Simulation summary

Compound & Symmetry & Case & Method & Remark & Result & observed \\
\hline
RhAlO3 & R-3, rhombohedral & - & DD-r²SCANH with spin-orbit coupling & - & calculated band gap 3.73 eV & - \\
CdGaAlTe4 & I-4 & - & r²SCAN+rVV10 & without LO-TO splitting & highest Γ-point phonon frequency 316 cm^-1 & - \\
Na2Al2O7B2 & P-31c, trigonal & - & r²SCAN & - & ε∞ 2.39; lowest optical phonon frequency -68 cm^-1; top of the phonon spectrum at Γ with the LO–TO correction applied 1413 cm^-1 & - \\
RhLaN & P42/mmc, tetragonal & - & PBEsol & - & ρel-ph (T = 300 K, lowest-resistivity direction) 9.21 uOhm cm; maximum-to-minimum directional resistivity ratio 40.05; ρ(300 K) for 8 nm × 8 nm wire 11.7 uOhm cm & - \\
Ga2PtMg & F-43m, cubic & - & r²SCAN & - & formation energy per atom -0.32 eV per atom & - \\
TlHfMg2 & P4/mmm, tetragonal & - & r²SCAN & - & mean atomic volume 21.2 Å³ per atom & - \\
SbTeCl & Pnma & - & HSE06 & - & calculated lowest direct bandgap 1.67 eV & - \\
RuLuB2 & Pnma, orthorhombic & wavelength: 633, thickness: 10 & r²SCAN, for the best-conducting or the mean polarisation & - & lowest plasmon excitation energy (polarization-averaged or polarized along the best-conducting direction) 20.78 eV & - \\
wurtzite-stannite ZnCu2SiS4 & - & - & HSE06 & - & total magnetic moment per atom 0.00 μ_B/atom & - \\
Sn2Bi2Te5 & P-3m1, trigonal & - & r²SCAN+rVV10 & - & mean atomic volume 33.5 Å³ per atom & - \\
Bi2Na5H & Cm, monoclinic & - & r²SCAN & - & mean atomic volume 28.1 Å³ per atom & - \\
UN2 & Fm-3m & - & PBEsol, harmonic & - & PBEsol frequency of the lowest zone-center optical mode (imaginary given as negative) 313 cm^-1; highest Γ-point phonon frequency without LO-TO splitting (PBEsol) 514 cm^-1; lowest cell-doubling zone-boundary phonon frequency from PBEsol (imaginary frequencies given as negative) 111 cm^-1; PBEsol frequency of the most unstable phonon mode (negative, or 0 if no mode is unstable) -136 cm^-1; ω_max (PBEsol phonons) 690 cm^-1 & - \\
Au2SrRbSb2 & P-3m1, trigonal & - & PBEsol & - & ρel-ph (T = 300 K, lowest-resistivity direction) 14.25 uOhm cm; maximum-to-minimum directional resistivity ratio 778.15; ρph(77 K) from Ziman's resistivity formula 4.42 uOhm cm; temperature coefficient of resistivity (TCR) due to electron-phonon scattering at 300 K 0.35 % per K; Drude relaxation time at 300 K 19.1 fs; plasma frequency (PBEsol) 3.46 eV & - \\
InTeBr & Pnnm, orthorhombic & - & r²SCAN+rVV10 & - & mean atomic volume 34.3 Å³ per atom & InTeBr (P21/c): volume = 34.31 Å³/atom (diffraction) \\
Rb2BaCeO4 & C2/m & temperature: 300 & Boltzmann equation in PET-OMat, on a structure that the potential relaxed and DFT didn't & - & average phonon thermal conductivity at 300 K from Boltzmann transport with an ML potential 2.11 W/mK; largest eigenvalue of the κl tensor at 300 K (MLIP + BTE) 2.60 W/mK; lowest principal lattice thermal conductivity (LTC) at 300 K from a phonon BTE calculation with a machine learning potential (MLP) 1.49 W/mK; lattice thermal conductivity anisotropy ratio κ_max/κ_min at 300 K (BTE, machine-learned potential) 1.74; average lattice thermal conductivity without isotope scattering at 300 K from the Boltzmann transport equation with a machine-learned interatomic potential 2.12 W/mK; MLIP-predicted mean relative line width of the phonon modes at 300 K from the Peierls-Boltzmann equation 5.9 % & - \\
PdMgY & P-62m, hexagonal & - & r²SCAN & - & fraction of incident solar radiation absorbed by a flat surface 35 %; plasmonic FOM (−Re ε/Im ε) at 633 nm 0.57; reflectance at 633 nm 62 %; visible light transmission (VLT) at 10 nm film thickness 35 %; polarization contrast in reflectance at 633 nm 0 points; intermediate-to-maximum principal plasma frequency ratio 0.65 & - \\
CuSiP2 & I-42d, tetragonal & - & PBEsol, quasi-harmonic to first order & - & direction-averaged linear CTE at 300 K from PBEsol 3.1 ×10⁻⁶ K⁻¹; mean linear CTE (300–1000 K, PBEsol) 4.2 ×10⁻⁶ K⁻¹; thermodynamic Gruneisen parameter γth from PBEsol at T = 300 K 0.45; PBEsol temperature derivative of pressure at constant volume at 300 K 0.93 MPa/K & - \\
BiSbF6 & Pm, monoclinic & - & r²SCAN & - & volumetric mass density 5.99 g/cm³; energy above the lowest-energy combination of other phases 27 meV atom⁻¹; cohesive energy per atom 3.78 eV per atom & - \\
ZnNi2La2 & Immm, orthorhombic & - & r²SCAN & - & mean atomic volume 20.3 Å³ per atom & - \\
Al3Na7O8 & P-1, triclinic & - & HSE06 & - & calculated lowest direct bandgap 4.59 eV & - \\
ThPoO4 & P4/mmm, tetragonal & - & r²SCAN & - & mean atomic volume 14.1 Å³ per atom & - \\
Sn2Cs2O3 & I213, cubic & - & r²SCAN+rVV10 & - & largest principal effective mass of holes 0.37 m0; splitting between the top two valence bands at the VBM 1.52 eV; smallest splitting between the lowest and next conduction bands near the conduction band minimum 0.00 eV; closest approach in energy of the top valence band to the next lower band around the VBM 1.35 eV; magnitude of the exchange splitting of the conduction band edge 0.00 eV; absolute VBM offset between spin channels 0.00 eV & - \\
S3O8 & P1, triclinic & - & r²SCAN+rVV10 & - & volumetric mass density 2.47 g/cm³; energy above the lowest-energy combination of other phases 33 meV atom⁻¹; cohesive energy per atom 4.02 eV per atom & - \\
ZnBaSb8 & P4/nmm, tetragonal & - & PBEsol & - & volumetric mass density 6.80 g/cm³; DOS at the Fermi level 0.40 per eV per atom & - \\
HfLi2Rb2Se4 & C2/m, monoclinic & - & DD-r²SCANH with spin-orbit coupling & - & bandgap difference (lowest direct − fundamental, DD-r2SCANH) 0.00 eV & - \\
CaPdH2 & P4/mmm & - & r²SCAN+rVV10 & - & mean atomic volume 11.8 Å³ per atom & - \\
Pd2Mg3Ba & P6/mmm, hexagonal & - & PBEsol & - & volumetric mass density 5.20 g/cm³; DOS at the Fermi level 0.50 per eV per atom & - \\
Hf2RuPd & Fm-3m & - & PBE & - & formation energy per atom -0.65 eV per atom & - \\
PdSeS & P212121, orthorhombic & - & r²SCAN+rVV10 & - & total magnetic moment per atom 0.00 μ_B/atom & - \\
YHTe & P-6m2, hexagonal & temperature: 300, bands: hse06, carriers: holes, doping: 19 & phonons at Γ and the response to a field (r²SCAN) & - & static dielectric constant εs (AMSET input) 15.6; effective phonon energy for polar optical scattering 40 meV & - \\
Cu3PSe4 & Pmn21 & temperature: 300 & Boltzmann equation in PET-MAD, on a structure that the potential relaxed and DFT didn't & - & average phonon thermal conductivity at 300 K from Boltzmann transport with an ML potential 2.91 W/mK; largest eigenvalue of the κl tensor at 300 K (MLIP + BTE) 3.17 W/mK; lowest principal lattice thermal conductivity (LTC) at 300 K from a phonon BTE calculation with a machine learning potential (MLP) 2.59 W/mK; lattice thermal conductivity anisotropy ratio κ_max/κ_min at 300 K (BTE, machine-learned potential) 1.22; average lattice thermal conductivity without isotope scattering at 300 K from the Boltzmann transport equation with a machine-learned interatomic potential 2.92 W/mK; MLIP-predicted mean relative line width of the phonon modes at 300 K from the Peierls-Boltzmann equation 3.4 % & - \\
Y2OS2 & P21/c, monoclinic & - & r²SCAN, of the electrons alone, at long wavelengths & - & refr. index 2.395; refractive index anisotropy (Δn) 0.082 & - \\